{"compound": "Y3Pt2CuAl3", "space_group": "P-62m", "method": "MACE-MPA-0 (machine-learned potential)", "volume [Å^3/atom]": 19.9}
{"compound": "CaAl2B2O7", "space_group": "R32", "system": "at a pressure of 4 GPa", "method": "DFT (r2SCAN)", "volume [Å^3/atom]": 12.6}
{"compound": "TaPd5", "space_group": "Cmmm", "method": "hybrid DFT (HSE06)", "volume [Å^3/atom]": 15.1}
{"compound": "Y2ScAg3", "space_group": "P4/mmm", "method": "r²SCAN+SOC", "volume [Å^3/atom]": 22.5}
{"compound": "MnNiO2", "space_group": "Cmmm", "method": "hybrid DFT (HSE06)", "remark": "doubtful", "volume [Å^3/atom]": 10.1}
{"compound": "Ba", "space_group": "Cmcm", "method": "PET-OMAD-S (machine-learned potential)", "volume [Å^3/atom]": 57.7, "measured": "Ba (Im-3m): volume 62.50 Å³/atom (5 K, diffraction)"}
{"compound": "Ba2ZnO3", "space_group": "Immm", "method": "WC", "volume [Å^3/atom]": 17.3, "measured": "Ba2ZnO3 (C2/c): volume 17.36 Å³/atom (diffraction)"}
{"compound": "Cd2HgTe3", "space_group": "Imm2", "method": "DFT (r2SCAN)", "volume [Å^3/atom]": 35.3}
{"compound": "Pd5Pb", "space_group": "R32", "method": "PET-OMat-S (machine-learned potential)", "volume [Å^3/atom]": 16.6}
{"compound": "RbCsS", "space_group": "F-43m", "method": "DFT-PBEsol", "volume [Å^3/atom]": 40.3}
{"compound": "Ta2WMo", "space_group": "Fm-3m", "method": "PET-MAD-S 1.6 (machine-learned potential)", "volume [Å^3/atom]": 16.8}
{"compound": "AgAu4Sn", "space_group": "F-43m", "method": "WC", "volume [Å^3/atom]": 19.6}
{"compound": "TiPd7", "space_group": "Fm-3m", "system": "under biaxial strain of +1.5% in the (001) plane", "method": "HISS", "volume [Å^3/atom]": 15.0}
{"compound": "Cu2CdSnSSe3", "space_group": "Cm", "system": "ε_[010] = +2%, uniaxial", "method": "HISS", "volume [Å^3/atom]": 23.8}
{"compound": "Au2AsPO8", "space_group": "C2", "method": "AM05", "remark": "doubtful: it relaxed to a cell whose proportions differ from the given one's by over 8%", "volume [Å^3/atom]": 15.0}
{"compound": "CsScTe2", "space_group": "P6_3/mmc", "method": "DFT-PBEsol", "volume [Å^3/atom]": 34.5}